First-principles data

Formula; Space group; Case; experimental value; Theory; Remark; E_form [eV atom⁻¹]
Ba2GaSe4; P21/c; -; -; DFT (r2SCAN); -; -1.7
LaAgSb2; P4/nmm; -; -; r²SCAN, corrected for spin-orbit coupling; -; -0.9
CsDyCdSe3; Cmcm; -; -; HSE06+D3; -; -1.6
CsCl-type IrAl; -; -; formation enthalpy = -185 kJ/mol (give or take 0.018, by direct synthesis calorimetry); DFT (PBE); -; -0.9
C14 TaMn2; -; -; formation enthalpy = -43.51 kJ/mol (C14 Laves, MgZn2-type, high-temperature direct synthesis calorimetry); r²SCAN+D4; -; -0.1
YbAl2; Fd-3m; -; -; revPBE+D3; -; -0.4
CsCl-type ScRu; -; -; formation enthalpy = -89 kJ/mol (powder, direct synthesis calorimetry); r²SCAN+D3; -; -0.6
CsTa3O6(SeO3)2; P-3m1; -; -; r²SCANh; -; -2.3
LiAlO2; P41212; -; formation enthalpy = -3.08 eV/atom (298 K, Kubaschewski's thermochemical tables); r²SCAN+rVV10; -; -3.0
ScAu2; I4/mmm; -; formation enthalpy = -250.2 kJ/mol (high-temperature direct synthesis calorimetry); r²SCAN+D3; -; -0.9
colquiriite-type LiSrAlF6; -; -; -; optB88-vdW; -; -3.8
KV2O4(IO3)3; Ima2; -; -; PBE0; -; -1.1
Na2Ti3O7; P21/m; structure from r2SCAN relaxation; formation enthalpy = -3481.9 kJ/mol (monoclinic, 298 K); RPA; from hcp Ti; -2.9
EuPO4; P21/c; -; formation enthalpy = -1870 kJ/mol, or -3.231 eV/atom (powder, 298 K, oxide melt solution calorimetry); B3LYP; -; -2.9
Sr2Si5N8; Pmn21; -; -; optB86b-vdW; -; -1.3
LaFe4Sb12; Im-3; -; -; LAK; -; 0.0
tolbachite (CuCl2); -; -; formation enthalpy = -220.1 kJ/mol (298 K); DFT (r2SCAN); -; -0.8
Heusler Pd2ZrSn; -; -; -; optB86b-vdW; -; -0.8
corundum-type Mg4Nb2O9; -; -; formation enthalpy = -4424 kJ/mol (powder, DSC heat of reaction of MgO with Nb2O5); PBE0; -; -2.9
Cs4Ge(P2Se6)2; Pca21; -; -; optB86b-vdW; -; -0.6
Tl3PS4; Pnma; -; -; vdW-DF-cx; -; -0.4
tetragonal TlS; I4/mcm; -; formation enthalpy = -52.72 kJ/mol (298 K); revTPSS; -; -0.2
TiBr2; P-3m1; -; formation enthalpy = -95 kcal/mol (298 K); LAK; -; -1.4
Ni3S2; R32; -; formation enthalpy = -200 kJ/mol (298 K, thermochemical tables); DFT (PBEsol); -; -0.5
chalcopyrite CdSiAs2; I-42d; -; formation enthalpy = -74.5 kJ/mol; PBE0; -; -0.2
CsCl-type ScAu; -; -; formation enthalpy = -152 kJ/mol, or -0.789 eV/atom; DFT (PBEsol); -; -0.8
CoCO3; R-3c; -; formation enthalpy = -713 kJ/mol (298 K); rev-vdW-DF2; -; -1.2
BaZnF4; Cmc21; -; -; DFT (r2SCAN); -; -3.4
tetragonal BiOCl; P4/nmm; -; formation enthalpy = -365.3 kJ/mol, or -1.262 eV/atom (E0_1 type, 298 K); RPBE; it relaxed far from the starting structure; -1.1
weissbergite (TlSbS2); P-1; -; -; DFT (r2SCAN); -; -0.4
Pt5Se4; P21/c; -; formation enthalpy = -242.7 kJ/mol (monoclinic, 298 K); DFT (r2SCAN); -; -0.4
delta-TaN; Fm-3m; -; TaN (phase not stated): formation enthalpy = -58.2 kcal/mol (298 K); DFT (r2SCAN); -; -0.9